First-principles data

- Mg2ZnO3 (C2/m): MACE-MPA-0 (machine-learned potential) volume 9.8 Å³/atom
- Cd<sub>2</sub>AgAl (F-43m, No. 216): SCAN volume 18.8 Å³/atom
- RuCoPd<sub>2</sub>Si<sub>8</sub> (P2/m, No. 10), at 2.5 GPa: DFT (PBE) volume 14.8 Å³/atom
- TaMoCo<sub>3</sub>Ni<sub>3</sub> (Pm, No. 6), -1.5% biaxial strain in the (001) plane: DFT (PBEsol) volume 11.3 Å³/atom
- NaTlO (P6<sub>3</sub>mc, No. 186): DFT (PBEsol) volume 19.8 Å³/atom
- ordered Ga<sub>0.5</sub>Al<sub>0.5</sub> (C2/m, No. 12): r2SCAN meta-GGA volume 16.5 Å³/atom
- Ge (I4/mmm, No. 139): GFN1-xTB (tight binding) volume 25.5 Å³/atom; vs measured: Ge (Fd-3m): volume 22.63 Å³/atom (298 K, diffraction)
- Zn<sub>2</sub>CdGa<sub>2</sub>GeO<sub>8</sub> (Cm, No. 8): PET-MAD-S 1.6 (machine-learned potential) volume 11.2 Å³/atom
- TaGe<sub>2</sub>Sb (R3m, No. 160): DFT-LDA volume 20.1 Å³/atom
- SnSi<sub>4</sub>C<sub>3</sub>Ge<sub>2</sub> (R3m, No. 160), at 8 GPa: GFN1-xTB (tight binding) volume 14.9 Å³/atom
- PbGe<sub>5</sub>C<sub>2</sub> (P3m1, No. 156), at 4 GPa: SevenNet-0 (machine-learned potential) volume 17.2 Å³/atom
- Sr<sub>2</sub>TiNbO<sub>6</sub> (I4/m, No. 87), +1.5% biaxial strain in the (001) plane: DFT (PBEsol) volume 12.6 Å³/atom
- TiSe (P6<sub>3</sub>/mmc, No. 194), +2.4% biaxial strain in the (0001) plane: rev-vdW-DF2 volume 17.5 Å³/atom; vs measured: unstrained TiSe (P63/mmc): volume 17.06 Å³/atom (diffraction)
- Au<sub>3</sub>Ag<sub>2</sub>Cu<sub>2</sub>Al<sub>2</sub> (P3m1, No. 156), at 4.5 GPa: EAM (force field) volume 15.4 Å³/atom
- Ga<sub>4</sub>Al<sub>3</sub>As<sub>6</sub>Bi (I-4m2, No. 119): DFT (PBEsol) volume 23.9 Å³/atom
- B2 FeCo (Pm-3m): PET-OMat-S (machine-learned potential) volume 11.5 Å³/atom; vs measured: volume 11.66 Å³/atom (diffraction)
- TiSi<sub>2</sub>O<sub>6</sub> (C222, No. 21): rigid-ion Morse (force field) volume 15.5 Å³/atom
- α-Fe: PET-OMat-S (machine-learned potential) volume 11.4 Å³/atom; vs measured: volume 11.64 Å³/atom (10 K, diffraction)
- B1 AgCl: PBE+D3(BJ) volume 20.9 Å³/atom; vs measured: volume 21.33 Å³/atom (diffraction)
- BeIn<sub>2</sub>P<sub>2</sub>S (P-6m2, No. 187): r2SCAN meta-GGA volume 22.8 Å³/atom
- ordered Sn<sub>0.25</sub>Si<sub>0.75</sub> (P-4m2, No. 115): revPBE volume 24.3 Å³/atom
- TlCl (F-43m, No. 216): r2SCAN+SOC volume 44.9 Å³/atom; vs measured: TlCl (Pm-3m): volume 29.68 Å³/atom (diffraction)
- Si5C4Ge (Cm): DFT-LDA volume 11.9 Å³/atom
- ordered Mg<sub>0.2</sub>Zn<sub>0.8</sub>O (I-4, No. 82), -2% biaxial strain in the (001) plane: MACE-MPA-0 (machine-learned potential) volume 12.2 Å³/atom
- Mg<sub>2</sub>Cu (P6<sub>2</sub>22, No. 180): MACE-MPA-0 (machine-learned potential) volume 18.3 Å³/atom; vs measured: Mg2Cu (Fddd): volume 18.22 Å³/atom (diffraction)
- SbB<sub>2</sub>As<sub>3</sub> (P-6m2, No. 187): PBE+D3(BJ) volume 20.8 Å³/atom
- PdNi<sub>9</sub>Al<sub>2</sub> (P4/mmm, No. 123), -3% biaxial strain in the (001) plane: DFT (PBE) volume 11.3 Å³/atom
- LuNbSe<sub>6</sub> (Pm, No. 6), at 3 GPa: PBE+D3(BJ) volume 21.0 Å³/atom
- ordered MgS<sub>0.8</sub>Se<sub>0.2</sub> (R3m, No. 160): PET-MAD-S 1.6 (machine-learned potential) volume 23.4 Å³/atom
- Al<sub>5</sub>BP<sub>6</sub> (Cm, No. 8): DFT-LDA volume 18.3 Å³/atom
- WN (P63mc): r2SCAN meta-GGA volume 11.8 Å³/atom; vs measured: WN (P-6m2): volume 10.23 Å³/atom (diffraction)
- InPS<sub>4</sub> (I-4, No. 82), at 2 GPa: DFT (PBE) volume 23.7 Å³/atom; vs measured: InPS4 (I-4) at ambient pressure: volume 23.87 Å³/atom (diffraction)